First-principles data

* Fe2CeCaO6 [R32], at p = 2 GPa: PBEsol density of states N(E) averaged over approximately E_F ± 0.2 eV 0.836 states/eV per atom, degree of spin polarisation around E_F -67.88 %, largest local spin magnetic moment μ_spin 2.471 Bohr magnetons
* NiPtMnCo2Al5 [Pm]: TPSS density of states N(E) averaged over approximately E_F ± 0.2 eV 0.467 states/eV per atom, degree of spin polarisation around E_F -13.28 %, largest local spin magnetic moment μ_spin 1.229 Bohr magnetons
* IrRuGe [P63/mmc]: PBEsol density of states N(E) averaged over approximately E_F ± 0.2 eV 0.668 states/eV per atom
* Li2Cd2NAs [R3m]: PBEsol density of states N(E) averaged over approximately E_F ± 0.2 eV 0.103 states/eV per atom
* Cu2CdGeO4 [P-3m1], on the lattice of Cu2PbGeO4: r2SCAN density of states N(E) averaged over approximately E_F ± 0.2 eV 0.496 states/eV per atom, degree of spin polarisation around E_F -59.80 %, largest local spin magnetic moment μ_spin 0.227 Bohr magnetons
* AlBCTe [P3m1]: rVV10 density of states N(E) averaged over approximately E_F ± 0.2 eV 0.284 states/eV per atom, average electron speed at the Fermi level 9.102 10⁵ m/s
* V4CN3 [P3m1], -2.25% uniaxial strain along [11-20]: PBE density of states N(E) averaged over approximately E_F ± 0.2 eV 0.708 states/eV per atom, ΔE vs. the undeformed cell 2.042 meV per atom, axial stress under uniaxial loading (tensile positive) -2.836 GPa
* Ga2Zn [P4/mmm]: PBEsol (remark: doubtful) density of states N(E) averaged over approximately E_F ± 0.2 eV 0.288 states/eV per atom, average electron speed at the Fermi level 13.08 10⁵ m/s
* MoTiSe4 [P-6m2], uniaxial strain ∥ [0001]: +1%: GFN1-xTB (tight binding) (remark: doubtful: it relaxed to a cell whose proportions differ from the given one's by over 8%) density of states N(E) averaged over approximately E_F ± 0.2 eV 0.270 states/eV per atom, ΔE vs. the undeformed cell 0.211 meV per atom, axial stress under uniaxial loading (tensile positive) 0.691 GPa
* Tl2PbGeTe2, nanosheet, uniaxial ε = -1.2% along the shortest lattice translation: PBE (remark: doubtful) density of states N(E) averaged over approximately E_F ± 0.2 eV 0.040 states/eV per atom
* MnMgGe [P4/nmm], under uniaxial strain of -2.25% in the [001] direction, other dimensions fixed: LAK density of states N(E) averaged over approximately E_F ± 0.2 eV 0.410 states/eV per atom, degree of spin polarisation around E_F 2.56 %, largest local spin magnetic moment μ_spin 3.367 Bohr magnetons [experiment: unstrained MnMgGe (P4/nmm): ordered moment 2.9 μB (powder, for Mn, 2 K, neutron diffraction)]
* WAsBr [P-6m2]: LDA density of states N(E) averaged over approximately E_F ± 0.2 eV 0.766 states/eV per atom
* R-phase FeBiO3, uniaxial strain ∥ [0001]: +0.8%: PBE (remark: not the ground state) density of states N(E) averaged over approximately E_F ± 0.2 eV 0.600 states/eV per atom, degree of spin polarisation around E_F -55.14 %, largest local spin magnetic moment μ_spin 3.122 Bohr magnetons [experiment: unstrained FeBiO3 (rhombohedrally distorted perovskite, R3c): ordered moment 4.11 μB (single crystal, for Fe)]
* layered perovskite Sr2MoO4 [I4/mmm], -2.4% uniaxial strain along [110]: PBE density of states N(E) averaged over approximately E_F ± 0.2 eV 0.330 states/eV per atom
* Sn2VS6 [P-3m1], uniaxial strain ∥ [0001]: -1.5%: r²SCAN+rVV10 density of states N(E) averaged over approximately E_F ± 0.2 eV 0.293 states/eV per atom, degree of spin polarisation around E_F 94.53 %, largest local spin magnetic moment μ_spin 1.415 Bohr magnetons
* CdNSe3 [C2/m], on the lattice of ZnNSe3: PBE+D3(BJ) density of states N(E) averaged over approximately E_F ± 0.2 eV 0.309 states/eV per atom
* Ba2SnPbO6 [P4/mmm]: PBEsol (remark: doubtful) density of states N(E) averaged over approximately E_F ± 0.2 eV 0.048 states/eV per atom
* ZrGeSi [Fdd2], at 1.5 GPa: LDA density of states N(E) averaged over approximately E_F ± 0.2 eV 0.329 states/eV per atom
* WTa3 [Cmmm]: r2SCAN density of states N(E) averaged over approximately E_F ± 0.2 eV 1.020 states/eV per atom, average electron speed at the Fermi level 5.074 10⁵ m/s
* FeTi [Pm-3m]: PBEsol density of states N(E) averaged over approximately E_F ± 0.2 eV 0.290 states/eV per atom, average electron speed at the Fermi level 4.655 10⁵ m/s
* AgRbF3 [Pm-3m]: WC density of states N(E) averaged over approximately E_F ± 0.2 eV 0.257 states/eV per atom
* SbIn2Bi3 [P-6m2], ε_biax = +1.5% in the (10-10) plane: PBE (remark: doubtful: the k-mesh, or the interpolation on it, may be too coarse) density of states N(E) averaged over approximately E_F ± 0.2 eV 0.608 states/eV per atom
* V3WSi2Ge2 [Pm], [010]–[100] shear strain: +3%: r2SCAN density of states N(E) averaged over approximately E_F ± 0.2 eV 0.577 states/eV per atom, ΔE vs. the undeformed cell 0.309 meV per atom, τ 0.192 GPa
* PtCo3Fe4 [Cmmm], under uniaxial strain of +2% in the [010] direction, other dimensions fixed: PBE density of states N(E) averaged over approximately E_F ± 0.2 eV 1.001 states/eV per atom, degree of spin polarisation around E_F -69.75 %, largest local spin magnetic moment μ_spin 2.841 Bohr magnetons, axial stress under uniaxial loading (tensile positive) 4.262 GPa
* LaIrIn5 [P4/mmm], +1.6% biaxial strain in the (001) plane: LDA (VWN)+SOC density of states N(E) averaged over approximately E_F ± 0.2 eV 0.349 states/eV per atom
* PdIrSi2 [Pmn21]: LDA density of states N(E) averaged over approximately E_F ± 0.2 eV 0.190 states/eV per atom
* PtGe [P213]: PBEsol density of states N(E) averaged over approximately E_F ± 0.2 eV 0.312 states/eV per atom
* MoC [P63/mmc], on the lattice of MoN: PBE density of states N(E) averaged over approximately E_F ± 0.2 eV 0.336 states/eV per atom
* NbCrS2Se2 [P2/m], uniaxial strain ∥ [010]: -1.2%: rev-vdW-DF2 density of states N(E) averaged over approximately E_F ± 0.2 eV 0.440 states/eV per atom, degree of spin polarisation around E_F 16.50 %, largest local spin magnetic moment μ_spin 2.365 Bohr magnetons, ΔE vs. the undeformed cell 1.188 meV per atom, axial stress under uniaxial loading (tensile positive) -1.444 GPa
* Hg3SnSe2Te2 [Pm]: optB86b-vdW density of states N(E) averaged over approximately E_F ± 0.2 eV 0.445 states/eV per atom
* Sn2Cu3Ni3 [Pm], at p = 6 GPa: PBE density of states N(E) averaged over approximately E_F ± 0.2 eV 0.489 states/eV per atom
* WCrCN [I-4m2], at 2 GPa: LDA density of states N(E) averaged over approximately E_F ± 0.2 eV 0.676 states/eV per atom, degree of spin polarisation around E_F 14.24 %, largest local spin magnetic moment μ_spin 1.633 Bohr magnetons